Calculated properties

monoclinic Pb3ZrTi2O9 (Pm, No. 6) was studied in DFT (PBEsol) (remark: doubtful), where its electron band mass equals 1.00 m₀.
Within MACE-MPA-0 (machine-learned potential), double perovskite Ba2YNbO6 (-4.5% uniaxial strain along [111], other dimensions held) (remark: without LO-TO splitting) is found to have a highest optical phonon frequency at Γ of 822 cm-1. Experiment gives unstrained Ba2YNbO6 (Fm-3m) a highest zone-centre phonon of 806 cm⁻¹ (powder, Raman).
Within PET-MAD-S 1.6 (machine-learned potential), wurtzite SnC (+0.75% biaxial strain in the (0001) plane) is found to have a volume per atom of 16.3 Å3/atom.
Ba2TiRuO6 (P4/mmm) (on the lattice of Sr2TiRuO6) was studied in DFT (PBE) (remark: doubtful), where its net spin moment equals 0.05 Bohr magnetons per atom.
Within DFT (PBE), orthorhombic Y8Fe5B12 (Imm2, No. 44) is found to have a net spin moment of 0.16 Bohr magnetons per atom.
Within MACE-MPA-0 (machine-learned potential), rhombohedral LuAl3O6 (R3, No. 146) is found to have an arithmetic mean of the Voigt and Reuss shear moduli of 101.2 GPa, a modulus of elasticity (Hill average) of 258.2 GPa, an elastic tensor component C11 of 368.8 GPa, an elastic tensor component C12 of 161.2 GPa, an elastic tensor component C13 of 97.54 GPa and an elastic tensor component C33 of 303.0 GPa.
Within r2SCAN+rVV10, orthorhombic AuAg9In2 (Cmmm, No. 65) (+1.6% uniaxial strain along [100], other dimensions held) is found to have an average DOS within approximately ±0.4 eV of the Fermi level of 0.284 states/eV per atom.
WP2 (C2/m) (+2% biaxial strain in the (100) plane) was studied in DFT (PBEsol), where its lattice parameter a equals 8.432 angstrom, its b-axis length equals 3.212 angstrom, its c-axis length equals 7.602 angstrom, its ρ equals 9.162 g/cm³, its average nearest-neighbour interatomic distance equals 2.391 angstrom and its shortest P nearest-neighbour distance equals 2.192 angstrom. Experimentally, WP2 (alpha, monoclinic OsGe2-type, C2/m) has a = 8.49, b = 3.162, c = 7.456 Å (single crystal, single-crystal X-ray diffraction, on the paper's own axes). Experimentally, unstrained WP2 (α, C2/m) has a density of 9.3 g/cm³.
Within r2SCAN meta-GGA, monoclinic HfZrTiSiO8 (P2, No. 3) (-1% biaxial strain in the (100) plane) is found to have a lattice parameter a of 5.413 angstrom, a b-axis length of 5.363 angstrom, a c-axis length of 5.513 angstrom, a ρ of 5.544 g/cm³, an average nearest-neighbour interatomic distance of 1.874 angstrom and a shortest O nearest-neighbour distance of 1.791 angstrom.
trigonal MnFe2 (P-3m1, No. 164) (+1.5% biaxial strain in the (10-10) plane) was studied in revTPSS, where its average DOS within approximately ±0.2 eV of the Fermi level equals 1.054 states/eV per atom, its ⟨vF⟩ equals 3.041 10⁵ m/s, its spin polarisation in the vicinity of the Fermi level equals 52.09 % and its largest atomic spin magnetic moment equals 2.109 Bohr magnetons.
Within PET-MAD-S 1.6 (machine-learned potential), trigonal VTaNb2N4 (P3m1, No. 156) is found to have a formation energy from the elements of -1.34 eV per atom.
Within r2SCAN meta-GGA, monoclinic SnHfSi2O8 (Pm, No. 6) (Pm order with 44% unlike pairs) (remark: doubtful: a label or description may not fit the structure that was computed) is found to have a total energy with respect to the Pm configuration with 22% unlike-atom pairs of -0.002 meV/atom.
monoclinic Fe7Pt4Ni3 (Pm, No. 6) was studied in DFT (PBE), where its net spin moment equals 1.64 Bohr magnetons per atom.
Within DFT (PBEsol), hexagonal RhCo (P-6m2, No. 187) is found to have a net spin moment of 1.22 Bohr magnetons per atom.
Within DFT (PBEsol), cubic Na2ReCl6 (Fm-3m, No. 225) is found to have a net spin moment of 0.33 Bohr magnetons per atom.
Within Stillinger-Weber (force field), rhombohedral Hg2Zn5S6Te (R3m, No. 160) is found to have an arithmetic mean of the Voigt and Reuss shear moduli of 32.17 GPa, a modulus of elasticity (Hill average) of 86.81 GPa, an elastic tensor component C11 of 159.3 GPa, an elastic tensor component C12 of 79.94 GPa, an elastic tensor component C13 of 66.06 GPa and an elastic tensor component C33 of 129.2 GPa.